Calculated properties

LDA gives a (110)-cut slab of SrMgScCd (about 8 Å thick) a work function of 3.3 eV.
PW91 gives the hexagonal HfTi2(11-20) surface (P-6m2) (4.7 Å film) a work function of 3.2 eV.
PBE+D3(BJ) predicts that the point defect Sn(Bi) (q = 0) (site 2 of 4) in a sheet of SnGeBi4Se4Te4 (28-atom cell) (remark: doubtful) has a work function of 5.1 eV.
GGA-PBE gives the orthorhombic TiAl2(010) surface (Cmmm) (18.1 Å film) a work function of 4.3 eV.
GGA-PBE gives the trigonal Te(0001) surface (P3121) (11.9 Å film) a work function of 5.4 eV. As measured, Te (hexagonal, P3121) has a work function of 4.95 eV.
GGA-PBEsol predicts that the tetragonal TaP(110) surface (I41md) (5.9 Å film) has a work function of 4.0 eV.
GGA-PBEsol predicts that the tetragonal CoAu(110) surface (P4/mmm) (9.8 Å film) has a work function of 5.0 eV.
r²SCAN gives the orthorhombic NbPS(001) surface (Immm) (18.0 Å film) a work function of 5.2 eV.
r²SCAN predicts that the β-MoB(001) surface (Cmcm) (9.2 Å film) has a work function of 4.3 eV.
GGA-PBEsol gives an ultrathin sheet of C a work function of 4.3 eV.
GGA-PBEsol predicts that the tetragonal CoNiAl2(110) surface (P4/mmm) (4.0 Å film) has a work function of 4.8 eV.
GGA-PBE predicts that the (010) surface of Nb2WCN2 (Amm2) (8.9 Å film) has a work function of 3.8 eV.
LDA predicts that the tetragonal SrPdZnSi2(100) surface (I-4m2) (8.5 Å film) has a work function of 4.0 eV.
revPBE predicts that the (110) surface of Nb (Im-3m) (4.7 Å film) has a work function of 4.3 eV. Experimentally, it has a work function of 4.63 eV ((110) face).
LDA gives the monoclinic Mg2ZnO3(100) surface (P21/m) (15.3 Å film) a work function of 5.6 eV.
LDA gives a (100)-cut slab of AgIn (about 7 Å thick (on the ordered crystal's own axes), with Bi for the outermost In) a work function of 4.4 eV.
GGA-PBEsol gives the (110) surface of Nb3MoCo2 (Fmm2) (6.4 Å film) a work function of 4.3 eV.
LDA gives the rhombohedral MgAl(10-10) surface (R-3m) (3.5 Å film) a work function of 3.5 eV.
GGA-PBEsol gives a (110)-cut slab of WSi2 (about 9 Å thick, with Ta for the outermost W) a work function of 3.9 eV.
PBE+D3(BJ) gives the cubic Ag(111) surface (Fm-3m) (7.2 Å film) a work function of 4.6 eV. As measured, it has a work function of 4.56 eV (fcc, single crystal, (111) face).
RPBE predicts that the point defect Br(Se) in a sheet of GeSe (1 in 18) has a work function of 3.2 eV.
GGA-PBE gives the tetragonal CaBe2Ge2(100) surface (P4/nmm) (8.1 Å film) a work function of 4.0 eV.
GGA-PBE predicts that the L12 HfAl3(111) surface (16.4 Å film) has a work function of 4.4 eV.
GGA-PBE gives the monoclinic ScMnAu4(010) surface (C2/m) (7.2 Å film) a work function of 4.0 eV.
GGA-PBE predicts that the monoclinic PdNiGe2(010) surface (P21/m) (3.5 Å film) has a work function of 4.7 eV.
r2SCAN+D3(BJ)-ATM+SOC predicts that the orthorhombic ZrTa(010) surface (Cmmm) (7.2 Å film) has a work function of 4.2 eV.
GGA-PBE gives the orthorhombic Nb3CN2(001) surface (Immm) (18.8 Å film) a work function of 3.3 eV.
LDA gives a sheet of VSn4S10 (C2/m) (1 layer) a work function of 6.2 eV.
r²SCAN gives the (11-20) surface of Nb2CN (P3m1) (6.5 Å film) a work function of 3.7 eV.
PBEsol+U gives Mo-site vanadium in a sheet of WMoS4 (under +2% of biaxial strain in its plane, 25% V) a work function of 5.8 eV.
GGA-PBE predicts that the delafossite PdCoO2(11-20) surface (R-3m) (7.2 Å film) has a work function of 4.7 eV. As measured, PdCoO2 (R-3m) has a work function of 7.8 eV (single crystal, (0001) face, scanning tunnelling microscopy).
GGA-PBEsol gives the tetragonal CaCo2As2(101) surface (I4/mmm) (3.7 Å film) a work function of 4.5 eV.